SiGe (P-6m2), +2.4% biaxial strain in the (10-10) plane; Tersoff (force field) (remark: without LO-TO splitting); top zone-centre optical mode 493 cm-1; vs lab value: Si0.5Ge0.5 (diamond-type random alloy, Fd-3m): highest zone-centre phonon 490 cm⁻¹ (film, 300 K, Raman scattering)
Ge3TiO8 (P2/m, No. 10), on the lattice of Ge3SiO8; PBEsol; calculated minimum direct energy gap 1.524 eV
GaAlCO (R3m, No. 160); MACE-MPA-0 (machine-learned potential); V/N 12.3 A^3/atom
CaMg2As2 (P-3m1), -0.8% biaxial strain in the (0001) plane; GW (G0W0 from PBE); calculated minimum direct energy gap 2.454 eV
SnScSe2I (I-4m2, No. 119); MACE-MPA-0 (machine-learned potential); bulk modulus 33 GPa
Al2GaN3 (Immm, No. 71); SevenNet-l3i5 (machine-learned potential); V/N 8.8 A^3/atom
wurtzite BiIn; PBE (remark: doubtful: it includes the strain energy of another functional's geometry); energy relative to the Immm phase -1.80 meV atom⁻¹
MnNbZr (Imma, No. 74), +1.6% uniaxial strain along [001]; PBE; net magnetic moment μ 0.08 μB/atom
Hf2SnCaO6 (Amm2, No. 38); PBEsol; enthalpy of formation -3.04 eV/atom
Al3GaN4 (Pm, No. 6); HSE06; calculated band gap 4.95 eV; vs lab value: Al0.75Ga0.25N (alloy, wurtzite, P63mc): band gap 5.25 eV (film, 300 K, deep-UV photoluminescence)
In2PdLa (Cmmm, No. 65); revPBE; density of states N(E) averaged over approximately EF ± 0.2 eV 0.597 states/eV per atom
Bi2RuGaO6 (P4/mmm), at 8 GPa; PBE; lattice parameter along the a axis 3.865 Å; length of lattice vector c 7.886 Å; mass per unit volume 9.652 g/cm3; average nearest-neighbor distance 2.090 Å; mean distance d_avg of the 6 nearest atoms from the Ga site 1.938 Å
VPbGe2O7 (Ama2, No. 40); r2SCAN; largest atomic spin magnetic moment 1.050 Bohr magnetons
VW2PtS8 (P3m1), at 1 GPa; LDA; calculated band gap 0.00 eV
BaSrZrSnO6 (F-43m); rigid-ion Morse (force field); V/N 14.2 A^3/atom
calomel (HgCl), on the lattice of HgBr; r²SCAN+D3(BJ); average nearest-neighbor distance 2.447 Å; mean first-shell distance ⟨R⟩ for the Cl site 2.447 Å